{"compound": "hexagonal zinc telluride (ZnTe)", "space_group": "P6_222, no. 180", "method": "GW (G0W0 from PBE)", "theoretical bandgap [eV]": 0.85, "measured": "ZnTe (F-43m): band gap = 2.26 eV (298 K)"}
{"compound": "rhombohedral silver copper chloride (Ag3CuCl4)", "space_group": "R-3m, no. 166", "method": "GFN1-xTB (tight binding)", "bulk modulus B_0 [GPa]": 67}
{"compound": "orthorhombic ZrSnSi2O8", "space_group": "Immm, no. 71", "system": "-4.5% biaxial strain in the (001) plane", "method": "rigid-ion Morse (force field)", "E(ε) − E(0) [meV atom⁻¹]": 109.1, "mean in-plane stress σ_∥ (positive = tensile) [GPa]": -41.31}
{"compound": "periclase (MgO)", "system": "at 6 GPa", "method": "PBE+D3", "cell volume per atom [Å^3/atom]": 9.0, "measured": "MgO (Fm-3m) at ambient pressure: volume = 9.34 Å³/atom (diffraction)"}
{"compound": "cubic aluminum nitride (AlN)", "space_group": "Fm-3m, no. 225", "method": "HSE06@PBE", "theoretical bandgap [eV]": 6.00, "measured": "AlN (hexagonal): band gap = 6.2 eV (300 K, direct)"}
{"compound": "orthorhombic WTe2", "system": "+1% uniaxial strain along [010]", "method": "r²SCAN+D3(BJ)", "theoretical bandgap [eV]": 0.00, "measured": "WTe2 (1T' monolayer, Pmn21): band gap = 0.06 eV (monolayer, film, doped, ARPES)"}
{"compound": "InGaPSb", "space_group": "Pmm2", "system": "+2.4% biaxial strain in the (100) plane", "method": "PBE", "cell volume per atom [Å^3/atom]": 29.1}
{"compound": "InAlBi2", "space_group": "R3m", "method": "PBE", "remark": "doubtful", "N(E) within ~0.2 eV of E_F [states/eV per atom]": 0.042}
{"compound": "CsCl-type RuSi", "space_group": "Pm-3m, no. 221", "system": "+1.2% shear strain between [001] and [110]", "method": "PBE", "remark": "doubtful", "N(E) within ~0.2 eV of E_F [states/eV per atom]": 0.141}
{"compound": "tetragonal ordered ZnS0.5Se0.5", "space_group": "P-4m2, no. 115", "system": "+2.25% biaxial strain in the (001) plane", "method": "PBEsol", "E(ε) − E(0) [meV atom⁻¹]": 4.758, "mean in-plane stress σ_∥ (positive = tensile) [GPa]": 1.750}
{"compound": "rhombohedral Al7As4Sb3", "space_group": "R3m, no. 160", "method": "PBE", "cell volume per atom [Å^3/atom]": 26.3}
{"compound": "tetragonal intermetallic AgPdSn", "space_group": "I4/mmm, no. 139", "method": "PBEsol", "N(E) within ~0.2 eV of E_F [states/eV per atom]": 0.336, "modulus of rigidity (Hill average) [GPa]": 33.28, "VRH Young's modulus [GPa]": 91.43, "single-crystal elastic constant C11 [GPa]": 148.3, "single-crystal elastic constant C12 [GPa]": 120.7, "single-crystal elastic constant C13 [GPa]": 99.26}
{"compound": "β-Si3N4", "system": "+2.25% biaxial strain in the (11-20) plane, other dimensions held", "method": "PBE+D3(BJ)", "hole eff. mass (directional harmonic avg.) [m_e]": 1.003, "E(ε) − E(0) [meV atom⁻¹]": 17.87, "mean in-plane stress σ_∥ (positive = tensile) [GPa]": 11.64}
{"compound": "marshite (CuI)", "method": "PBEsol", "remark": "doubtful", "static dielectric constant": 7.7, "measured": "static permittivity = 6.5"}
{"compound": "tetragonal intermetallic Nb2CuCo", "space_group": "P4/mmm, no. 123", "system": "-2% uniaxial strain along [110]", "method": "MACE-MPA-0 (machine-learned potential)", "cell volume per atom [Å^3/atom]": 14.7}
{"compound": "tetragonal intermetallic FePtNi2", "space_group": "P4mm, no. 99", "method": "rSCAN", "remark": "doubtful: it includes the strain energy of another functional's geometry", "formation energy [eV per atom]": -0.09}
{"compound": "rhombohedral lead iron hafnium oxide (PbFe2HfO6)", "space_group": "R32, no. 155", "method": "WC", "total magnetic moment per atom [μB per atom]": 0.60}
{"compound": "tetragonal Ga2AlPAs2", "space_group": "I-4m2, no. 119", "system": "+3% biaxial strain in the (001) plane, other dimensions held", "method": "r²SCAN", "E(ε) − E(0) [meV atom⁻¹]": 20.95, "mean in-plane stress σ_∥ (positive = tensile) [GPa]": 4.773}
{"compound": "rhombohedral Cd2PI", "space_group": "R3m, no. 160", "system": "-1.5% biaxial strain in the (0001) plane", "method": "PBEsol", "cell volume per atom [Å^3/atom]": 30.1}
{"compound": "trigonal intermetallic Fe2PtNi", "space_group": "P3m1, no. 156", "method": "PBEsol", "remark": "doubtful", "total magnetic moment per atom [μB per atom]": 1.58}
{"compound": "LaAs3O8", "space_group": "Cm", "method": "PBEsol", "remark": "doubtful", "hole eff. mass (directional harmonic avg.) [m_e]": 3.485}
{"compound": "monoclinic Al6AsP2Sb3", "space_group": "Cm, no. 8", "system": "+1.6% uniaxial strain along [001]", "method": "optB88-vdW", "theoretical bandgap [eV]": 0.36}
{"compound": "cubic silver copper selenide (Ag2Cu3Se4)", "space_group": "P-43m, no. 215", "system": "-0.8% biaxial strain in the (001) plane", "method": "LDA", "remark": "doubtful", "N(E) within ~0.2 eV of E_F [states/eV per atom]": 0.724}
{"compound": "rhombohedral ordered Ga0.5Al0.5Sb", "space_group": "R3m, no. 160", "method": "PW91", "cell volume per atom [Å^3/atom]": 30.1}